With PBE, we obtain for the CeFeCoGe$_2$ (100) surface [I$\bar{4}$m2, no. 119] (8.0 Å thick) (remark: doubtful: it includes the strain energy of another functional's geometry) a surface energy σ of 1.68 J/m².
Calculations on Ag$_4$AuCuSn$_6$ [R$\bar{3}$, no. 148] with r2SCAN yield a density of 8.705 g cm⁻³, a mean nearest-neighbour distance of 2.751 Å, an a of 7.501 Å, a c of 16.49 Å, an average distance between Au and its 8 nearest neighbours of 2.871 Å and an average distance between Ag and its 8 nearest neighbours of 2.836 Å.
Calculations on Na$_3$Li$_3$Bi$_2$ [P$\bar{6}$m2, no. 187] with LDA yield a calculated occupied-unoccupied gap of 0.081 eV.
Calculations on gallium substituting for silicon (GaSi) in L12 Ni$_3$Si (on 1 of 8 sublattice sites) with PBE yield an a of 3.515 Å, a mean dopant-site bond length (CN = 12) of 2.520 Å and a ΔV$_{atom}$/V$_{atom}$ of 0.817 %.
With PBE, we obtain for SrCaHfRuO$_6$ [I$\bar{4}$, no. 82] a magnetic moment per atom of 0.20 μB per atom.
With PBEsol, we obtain for a neutral tantalum-on-scandium antisite (TaSc) in wolframite-type ScTaO$_4$ [P2/c, no. 13] (relative to the pure elements, supercell of 24 atoms) a ΔE$_f$ of 4.61 eV.
With PET-OMat-S (machine-learned potential), we obtain for neutral lithium at an interstitial site (Li$_{\mathrm{i}}$) in monoclinic ZrO$_2$ [P2$_1$/c, no. 14] (Zr-rich case, periodic cell with 24 atoms) a ΔE$_f$ of 0.21 eV.
Calculations on the (11-20) surface of NbMoN2 [P-6m2] (7.2 Å film) with PBEsol yield a surface energy σ of 2.50 J/m².
With PBE, we obtain for the WMoN$_2$ (100) surface [Pnnm, no. 58] (7.4 Å thick) a work function Φ of 4.55 eV.
Calculations on a nanosheet of InNbP$_2$Br$_2$ [Pm, no. 6] (1L) with SevenNet-0+D3(BJ) (machine-learned potential) yield a formation energy of -0.43 eV per atom.
With PET-OMAD-S (machine-learned potential), we obtain for GeSi$_3$ [R3m, no. 160] a cell volume per atom of 20.6 Å³ per atom.
With SCAN, we obtain for cadmium substituting for gallium (CdGa) (site 4 of 4) in a sheet of Ga$_4$Se$_3$S (on 1 of 16 sublattice sites) (remark: doubtful: it includes the strain energy of another functional's geometry) a substitution energy E$_{sub}$ of 1.26 eV.
With MACE-MPA-0 (machine-learned potential), we obtain for RhNiAs [P4/nmm, no. 129] a cell volume per atom of 13.4 Å³ per atom. Measurements on it find a volume of 12.93 Å³/atom (diffraction).
Calculations on a neutral missing niobium atom (VNb) in NbSe$_2$ [P6$_3$/mmc, no. 194] (calculated in a cell of 24 atoms) with PBE+D3(BJ) yield a DOS within ~0.4 eV of E$_F$ of 0.604 states/eV per atom.
Calculations on the SiGeO$_4$ (100) surface [P$\bar{4}$2$_1$m, no. 113] (8.7 Å thick) with rigid-ion Morse (force field) yield a surface energy σ of 1.86 J/m².
With LAK, we obtain for a neutral missing zirconium atom (VZr) (site 2 of 2) in HfZr$_3$O$_8$ [I$\bar{4}$2m, no. 121] (relative to the pure elements, supercell of 24 atoms) (remark: doubtful: it includes the strain energy of another functional's geometry) a ΔE$_f$ of 18.50 eV.
Calculations on a neutral hafnium-on-zirconium antisite (HfZr) in a sheet of HfZrSe$_4$ (calculated in a cell of 36 atoms) with HSE06 yield an EA of 4.91 eV.
Calculations on a sheet of HfZrSe2Te2 [P2/m] (2 layers) with r2SCAN yield a work function Φ of 5.05 eV.
Calculations on the hcp Ni (0001) surface (10.2 Å thick) with MEAM (force field) yield a surface energy σ of 1.60 J/m². In experiments on Ni (Fm-3m), the mean surface energy is 1.94 J/m² (at melting point, in vacuum, zero creep).
Calculations on a sheet of InS with r2SCAN yield an ω$_{max}$(Γ) of the simulation cell of 319.5 1/cm.
With PBEsol, we obtain for cadmium substituting for silver (CdAg) (site 3 of 4) in AgAlTe$_2$ [Pm, no. 6] (with 12.5% cadmium) a DOS within ~0.4 eV of E$_F$ of 0.468 states/eV per atom.
With PBEsol, we obtain for SnSi$_3$C$_4$ [P$\bar{4}$3m, no. 215] a hole effective mass m$_h$* harmonically averaged over directions of 0.596 m₀.
With WC, we obtain for tungsten substituting for tantalum (WTa) in ZrTa$_2$C$_3$ [P$\bar{3}$m1, no. 164] (on 1 of 8 sublattice sites) a DOS within ~0.4 eV of E$_F$ of 0.310 states/eV per atom.
Calculations on a sheet of W2S3Se [Pmn21] (1 layer) with PBE+D3(BJ) yield a hole effective mass m$_h$* harmonically averaged over directions of 0.438 m₀.
With LAK, we obtain for LaYAl$_2$O$_6$ [R32, no. 155] a cell volume per atom of 10.8 Å³ per atom.
Calculations on Al$_4$SbAs$_3$ [P$\bar{4}$3m, no. 215] with PBE yield a hole effective mass m$_h$* harmonically averaged over directions of 0.186 m₀, a Voigt–Reuss–Hill shear modulus of 36.20 GPa, a Hill-averaged Young's modulus of 90.83 GPa, an ω$_{max}$(Γ) of the simulation cell of 375.6 1/cm and an alloy formation enthalpy from the F$\bar{4}$3m parent compounds AlSb and AlAs of 28.07 meV per atom.
Calculations on the (010) surface of Li3Mg2 [C2/m] (9.6 Å film) with RPBE yield a DOS within ~0.2 eV of E$_F$ of 0.452 states/eV per atom.
With PBE0@PBE, we obtain for the MgZnO$_2$ (11$\bar{2}$0) surface [R3m, no. 160] (6.5 Å thick) a calculated minimum vertical band gap of 4.650 eV. In experiments on MgZnO2 (alloy, P63mc), the band gap is 4.5 eV (film).
With PBE, we obtain for the (10-11) surface of CoAl4 [R-3m] (9.8 Å film) a work function Φ of 4.07 eV.
With PBEsol, we obtain for Nb substituting for Hf (site 1 of 2) in HfSiC2 [Cm] (under -1.5% of biaxial strain in the (11-20) plane (on the ordered crystal's own axes), 1 in 8) (remark: doubtful: it includes the strain energy of another functional's geometry) a substitution energy E$_{sub}$ of 0.76 eV.
Calculations on the (10-10) surface of Ca2NH [P-3m1] (15.0 Å film) with PBEsol yield a surface energy σ of 0.86 J/m².
Calculations on 3C-SiC [F-43m] with PBE0 yield a calculated max. energy gap near E$_F$ of 2.996 eV and a calculated occupied-unoccupied gap of 2.996 eV. In the lab, it shows a band gap of 2.2 eV (3C, 298 K).